DFT results

Co3CuMo3 [R3m] (at 8 GPa) was studied in EAM (force field), where its volume equals 13.1 Å³ per atom.
GaSTe [P21/c] was studied in revTPSS, where its volume equals 24.1 Å³ per atom.
CScTeY [P63mc] was studied in PBEsol, where its volume equals 19.6 Å³ per atom.
Ge2IrLaMg [I-4m2] ([001] axis strained uniaxially by +2.4%) was studied in BLYP, where its volume equals 21.3 Å³ per atom.
CdPb3Se4 [I4/mmm] (at 6 GPa) was studied in PBEsol, where its volume equals 24.6 Å³ per atom.
Within MACE-MPA-0 (machine-learned potential), ordered ZnS0.5Se0.5 [Cm] ([100] axis strained uniaxially by -1%) is found to have a volume of 21.9 Å³ per atom.
MgZr7 [Immm] was studied in MACE-MPA-0 (machine-learned potential), where its volume equals 23.3 Å³ per atom.
Within PBEsol, Rb2K2SnBi2 [R-3m] is found to have a volume of 49.2 Å³ per atom.
Within rev-vdW-DF2, Se (selenium) [C2221] ([010] axis strained uniaxially by -3%) is found to have a volume of 28.3 Å³ per atom. Experimentally, unstrained Se (P21/c) has a volume of 30.13 Å³/atom (diffraction).
AgInTe2 [I-42d] was studied in PET-OMat-S (machine-learned potential), where its volume equals 35.1 Å³ per atom. Experimentally, AgInTe2 (I-42d) has a volume of 33.02 Å³/atom (diffraction).
Al3CoCu3Pt [P4mm] was studied in PBEsol, where its volume equals 12.5 Å³ per atom.
C2GaW3 [P63/mmc] was studied in r2SCAN, where its volume equals 12.4 Å³ per atom.